Computed values

Cd₅MgS₆ (Cm), -2.4% biaxial strain in the (010) plane / DFT-r2SCAN / cell length a 6.981 Å / b 12.70 Å / cell length c 6.981 Å / crystallographic density Dx 4.430 g/cm^3 / nearest-neighbor distance averaged over all atoms 2.485 Å / minimum first-shell distance around Cd 2.519 Å
Hf₄CN (Cmmm) / DFT-r2SCAN / cell length a 7.576 Å / b 7.589 Å / cell length c 3.300 Å / crystallographic density Dx 12.95 g/cm^3 / nearest-neighbor distance averaged over all atoms 2.246 Å
Cd₂MgSTe₂ (I-4m2) / DFT-PBEsol / cell length a 4.431 Å / cell length c 18.66 Å / crystallographic density Dx 4.863 g/cm^3 / nearest-neighbor distance averaged over all atoms 2.671 Å
Ga₃P₂As (C2/m) / DFT-PBEsol / cell length a 13.08 Å / b 3.887 Å / cell length c 11.05 Å / crystallographic density Dx 4.543 g/cm^3 / nearest-neighbor distance averaged over all atoms 2.331 Å / β (conventional cell) 115.8 degrees
ordered CdBeS₁.₅Se₀.₅ (Amm2), at 5 GPa / DFT-r2SCAN / cell length a 3.649 Å / b 7.379 Å / cell length c 11.22 Å / crystallographic density Dx 4.594 g/cm^3 / nearest-neighbor distance averaged over all atoms 2.220 Å / minimum first-shell distance around S 2.112 Å
ordered In₀.₅Ga₀.₅Sb (Cm) / DFT-r2SCAN / cell length a 16.63 Å / b 4.472 Å / cell length c 7.755 Å / crystallographic density Dx 5.561 g/cm^3 / nearest-neighbor distance averaged over all atoms 2.707 Å / β (conventional cell) 117.5 degrees
SnHgAg₂S₂Se₂ (Fmm2), +2.4% biaxial strain in the (001) plane / DFT-r2SCAN / cell length a 8.425 Å / b 8.660 Å / cell length c 11.71 Å / crystallographic density Dx 5.888 g/cm^3 / nearest-neighbor distance averaged over all atoms 2.521 Å / minimum first-shell distance around Hg 2.652 Å
Sb2O3 (P21/c) / rVV10 / cell length a 5.676 Å / b 8.566 Å / cell length c 7.588 Å / crystallographic density Dx 5.761 g/cm^3 / nearest-neighbor distance averaged over all atoms 2.058 Å / β (conventional cell) 114.4 degrees [measured: Sb2O3 (phase not stated): density = 5.5 g/cm³ (specific gravity, commercial pigment or extender grade)]
ordered MgAuAl₀.₇₅Ga₀.₂₅ (P-43m) / DFT-r2SCAN / cell length a 6.192 Å / crystallographic density Dx 7.245 g/cm^3 / nearest-neighbor distance averaged over all atoms 2.672 Å
SnZnSb₂ (I-42d), +0.75% biaxial strain in the (110) plane / DFT-r2SCAN / cell length a 6.322 Å / cell length c 12.76 Å / crystallographic density Dx 5.569 g/cm^3 / nearest-neighbor distance averaged over all atoms 2.698 Å / minimum first-shell distance around Sn 2.839 Å / longest Sn–X distance (X = first-shell neighbor) 2.847 Å [measured: unstrained SnZnSb2 (chalcopyrite, I-42d): a = 6.28, c = 12.56 Å, density = 5.752 g/cm³ (X-ray)]
Al₂Os (I4/mmm) / DFT-r2SCAN / cell length a 3.156 Å / cell length c 8.304 Å / crystallographic density Dx 9.806 g/cm^3 / nearest-neighbor distance averaged over all atoms 2.603 Å [measured: a = 3.162, c = 8.302 Å (MoSi2 type)]
ordered Sn₀.₂₅Si₀.₇₅ (P-6m2) / DFT-r2SCAN / cell length a 4.027 Å / cell length c 13.38 Å / crystallographic density Dx 3.588 g/cm^3 / nearest-neighbor distance averaged over all atoms 2.422 Å
Au (Fm-3m) / DFT-r2SCAN / cell length a 4.123 Å / crystallographic density Dx 18.66 g/cm^3 / nearest-neighbor distance averaged over all atoms 2.916 Å / minimum first-shell distance around Au 2.916 Å / longest Au–X distance (X = first-shell neighbor) 2.916 Å [measured: a = 4.07 Å (fcc, 298 K), density = 19.32 g/cm³ (ccp, 293 K)]
HfIrRhNi (Pmmm) / DFT-r2SCAN / cell length a 3.757 Å / b 3.904 Å / cell length c 3.930 Å / crystallographic density Dx 15.33 g/cm^3 / nearest-neighbor distance averaged over all atoms 2.709 Å
Al₂BaO₄ (P6₃22), +3% uniaxial strain along [0001] / DFT-HSE06 / cell length a 5.176 Å / cell length c 9.154 Å / crystallographic density Dx 3.992 g/cm^3 / nearest-neighbor distance averaged over all atoms 1.923 Å / minimum first-shell distance around O 1.751 Å / longest O–X distance (X = first-shell neighbor) 1.772 Å [measured: unstrained Al2BaO4 (P63): density = 3.99 g/cm³; unstrained Al2BaO4 (P6322): a = 5.224, c = 8.795 Å]
AlInScN₃ (P-3m1) / DFT-r2SCAN / cell length a 3.117 Å / cell length c 15.33 Å / crystallographic density Dx 5.893 g/cm^3 / nearest-neighbor distance averaged over all atoms 2.181 Å
ZnNiRhCa₂ (Cm) / DFT-r2SCAN / cell length a 6.804 Å / b 8.705 Å / cell length c 4.120 Å / crystallographic density Dx 5.245 g/cm^3 / nearest-neighbor distance averaged over all atoms 2.681 Å / mean nearest-neighbour (NN) distance of nickel for a coordination number of 10 2.832 Å
FeAs₂ (Pnnm) / DFT-r2SCAN / cell length a 5.250 Å / b 5.966 Å / cell length c 2.873 Å / crystallographic density Dx 7.592 g/cm^3 / nearest-neighbor distance averaged over all atoms 2.360 Å [measured: a = 5.291, b = 5.987, c = 2.88 Å (powder XRD, on the paper's own axes), density = 7.477 g/cm³ (loellingite, X-ray density)]
Zn₃Rh₂Ba (P6/mmm) / DFT-r2SCAN / cell length a 5.834 Å / cell length c 3.839 Å / crystallographic density Dx 7.914 g/cm^3 / nearest-neighbor distance averaged over all atoms 2.689 Å
RbZnAs (P-6m2) / DFT-r2SCAN / cell length a 4.228 Å / cell length c 5.494 Å / crystallographic density Dx 4.407 g/cm^3 / nearest-neighbor distance averaged over all atoms 2.852 Å
Ca8LiPd3 (P422) / DFT-r2SCAN (remark: doubtful: the k-mesh, or the interpolation on it, may be too coarse) / cell length a 7.273 Å / cell length c 6.623 Å
Sn7C (Pmm2) / DFT-r2SCAN / cell length a 4.343 Å / b 8.801 Å / cell length c 6.194 Å / crystallographic density Dx 5.912 g/cm^3 / nearest-neighbor distance averaged over all atoms 2.530 Å / minimum first-shell distance around C 2.232 Å
zinc blende CdSe, -1.5% biaxial strain in the (111) plane / DFT-r2SCAN / cell length a 6.105 Å / crystallographic density Dx 5.589 g/cm^3 / nearest-neighbor distance averaged over all atoms 2.642 Å / minimum first-shell distance around Cd 2.642 Å / longest Cd–X distance (X = first-shell neighbor) 2.650 Å / out-of-plane strain normal to (111) 1.358 % [measured: unstrained CdSe (cubic, F-43m): a = 6.05 Å (300 K); unstrained CdSe (zinc blende, F-43m): density = 5.66 g/cm³]
Be2SSe (P-4m2), at 3 GPa / DFT-r2SCAN / cell length a 3.513 Å / cell length c 4.964 Å / crystallographic density Dx 3.498 g/cm^3 / nearest-neighbor distance averaged over all atoms 2.132 Å / minimum first-shell distance around Be 2.112 Å / longest Be–X distance (X = first-shell neighbor) 2.191 Å